{"formula": "Co2Ni3Al4", "sg": "Cmmm", "xc": "r²SCAN", "formation energy [eV/atom]": -0.55}
{"formula": "ScCo2B2C", "sg": "I4/mmm", "xc": "r²SCAN", "formation energy [eV/atom]": -0.42}
{"formula": "RaSeS", "sg": "P-1", "xc": "r2SCAN+rVV10", "formation energy [eV/atom]": -1.57}
{"formula": "zirconium monophosphide", "sg": "Fm-3m", "xc": "GGA-PBE", "formation energy [eV/atom]": -1.38}
{"formula": "PtBe", "sg": "P63/mmc", "xc": "GGA-PBE", "formation energy [eV/atom]": -0.55}
{"formula": "antiperovskite Ba3PbN", "xc": "r2SCAN+rVV10", "formation energy [eV/atom]": -0.71}
{"formula": "Cs2AgSbF6", "sg": "R3m", "xc": "r2SCAN+rVV10", "formation energy [eV/atom]": -2.46}
{"formula": "Rb4PtBi2", "sg": "C2/m", "xc": "r2SCAN+rVV10", "formation energy [eV/atom]": -0.40}
{"formula": "Ra5Sc4O11", "sg": "Pc", "case": "no spin", "xc": "r²SCAN", "formation energy [eV/atom]": -3.23}
{"formula": "CdNiO3", "sg": "R-3", "xc": "r2SCAN+U", "formation energy [eV/atom]": -0.95}
{"formula": "MAX-phase Ti2GaC", "xc": "r²SCAN", "formation energy [eV/atom]": -0.85}
{"formula": "In(SO4)(OH)", "sg": "Cc", "xc": "r²SCAN", "formation energy [eV/atom]": -1.55}
{"formula": "BaPt2", "sg": "P6/mmm", "xc": "GGA-PBE", "formation energy [eV/atom]": -0.75}
{"formula": "Ac2OsGa", "sg": "Pmmn", "xc": "r2SCAN+rVV10", "formation energy [eV/atom]": -0.26}
{"formula": "AlB2-type magnesium diboride", "sg": "P6/mmm", "experiment": "formation enthalpy -55.66 kJ/mol (calorimetry)", "xc": "GGA-PBE", "formation energy [eV/atom]": -0.13}
{"formula": "LiTb3MgNi3", "sg": "Cm", "xc": "GGA-PBEsol", "formation energy [eV/atom]": -0.20}